DFT results

| Compound | Space group | Case | Method | Result | experiment |
|---|---|---|---|---|---|
| cubic gallium antimonide | - | temperature: 300 | r2SCAN+rVV10 | phonon thermal conductivity along the c axis at room temperature from r2SCAN Boltzmann transport calculations 37.87 W/(m K) | thermal conductivity 40 W/(m K) (300 K) |
| Zn2SbAs | P2_12_12_1 | temperature: 300 | r2SCAN+rVV10 | phonon thermal conductivity along the c axis at room temperature from r2SCAN Boltzmann transport calculations 2.19 W/(m K) | - |
| silicon ditelluride | Fdd2 | temperature: 300 | r²SCAN | phonon thermal conductivity along the c axis at room temperature from r2SCAN Boltzmann transport calculations 0.20 W/(m K) | - |
| rutile-type silicon dioxide | - | temperature: 300 | r²SCAN | phonon thermal conductivity along the c axis at room temperature from r2SCAN Boltzmann transport calculations 119.55 W/(m K) | thermal conductivity 80 W/(m K) (single crystal, 295 K, time-domain thermoreflectance) |
| magnesium zinc oxide MgZnO2 | P3m1 | temperature: 300 | r²SCAN | phonon thermal conductivity along the c axis at room temperature from r2SCAN Boltzmann transport calculations 34.85 W/(m K) | - |
| sodium magnesium antimonide NaMgSb | P4/nmm | temperature: 300 | r2SCAN+rVV10 | phonon thermal conductivity along the c axis at room temperature from r2SCAN Boltzmann transport calculations 1.86 W/(m K) | - |
| silver metasilicate | P2_12_12_1 | temperature: 300 | r²SCAN | phonon thermal conductivity along the c axis at room temperature from r2SCAN Boltzmann transport calculations 1.17 W/(m K) | - |
| La4BiO4I | C2/m | temperature: 300 | r²SCAN | phonon thermal conductivity along the c axis at room temperature from r2SCAN Boltzmann transport calculations 3.01 W/(m K) | - |
| chalcopyrite zinc tin nitride | I-42d | temperature: 300 | r2SCAN+rVV10 | phonon thermal conductivity along the c axis at room temperature from r2SCAN Boltzmann transport calculations 54.79 W/(m K) | - |
| indium gallium nitride InGa4N5 | I-4m2 | temperature: 300 | r²SCAN | phonon thermal conductivity along the c axis at room temperature from r2SCAN Boltzmann transport calculations 57.20 W/(m K) | InGa4N5 (alloy, P63mc): thermal conductivity 4.7 W/(m K) (film, doped, 125 nm, along c, 295 K, time-domain thermoreflectance) |
| platinum iridium sulfide Pt3IrS8 | P2/m | temperature: 300 | r²SCAN | phonon thermal conductivity along the c axis at room temperature from r2SCAN Boltzmann transport calculations 6.31 W/(m K) | - |
| chalcopyrite zinc silicon phosphide | I-42d | temperature: 300 | r²SCAN | phonon thermal conductivity along the c axis at room temperature from r2SCAN Boltzmann transport calculations 27.95 W/(m K); relative increase in r²SCAN κ_lat at room temperature on removing phonon-isotope scattering 3.5 % | - |
| SnGeTe2 | R3m | temperature: 300 | r2SCAN+rVV10 | phonon thermal conductivity along the c axis at room temperature from r2SCAN Boltzmann transport calculations 1.43 W/(m K) | - |
| Ca2SnO4 | Pbam | temperature: 300 | r2SCAN+rVV10 | phonon thermal conductivity along the c axis at room temperature from r2SCAN Boltzmann transport calculations 18.54 W/(m K) | - |
| Zn2TeSe | P-4m2 | temperature: 300 | r2SCAN+rVV10 | phonon thermal conductivity along the c axis at room temperature from r2SCAN Boltzmann transport calculations 12.57 W/(m K) | - |
| chalcopyrite cadmium tin phosphide | - | temperature: 300 | r2SCAN+rVV10 | phonon thermal conductivity along the c axis at room temperature from r2SCAN Boltzmann transport calculations 16.64 W/(m K) | thermal conductivity 14 W/(m K) (chalcopyrite, 300 K) |
| sodium lithium arsenide Na3Li3As2 | Cmce | temperature: 300 | r²SCAN | phonon thermal conductivity along the c axis at room temperature from r2SCAN Boltzmann transport calculations 0.87 W/(m K) | - |
| CaTeO3 | Pnma | temperature: 300 | r²SCAN | phonon thermal conductivity along the c axis at room temperature from r2SCAN Boltzmann transport calculations 4.62 W/(m K) | - |
| CsAgCuVTe4 | Pna21 | temperature: 300 | r2SCAN+rVV10 | phonon thermal conductivity along the c axis at room temperature from r2SCAN Boltzmann transport calculations 0.48 W/(m K) | - |
| BaHf(BO3)2 | R-3 | temperature: 300 | r²SCAN | phonon thermal conductivity along the c axis at room temperature from r2SCAN Boltzmann transport calculations 1.31 W/(m K) | - |
| platinum tin oxide Pt3SnO8 | P2/m | temperature: 300 | r²SCAN | phonon thermal conductivity along the c axis at room temperature from r2SCAN Boltzmann transport calculations 36.74 W/(m K) | - |
| β-silicon nitride | - | temperature: 300, grain: 20 | r²SCAN | phonon thermal conductivity along the c axis at room temperature from r2SCAN Boltzmann transport calculations 318.11 W/(m K) | thermal conductivity 180 W/(m K) (along c, 300 K) |
| scandium aluminate | R3m | temperature: 300, grain: 1 | r²SCAN | phonon thermal conductivity along the c axis at room temperature from r2SCAN Boltzmann transport calculations 18.55 W/(m K) | - |
| MgSiF6 | R-3 | temperature: 300 | r²SCAN | phonon thermal conductivity along the c axis at room temperature from r2SCAN Boltzmann transport calculations 9.49 W/(m K) | - |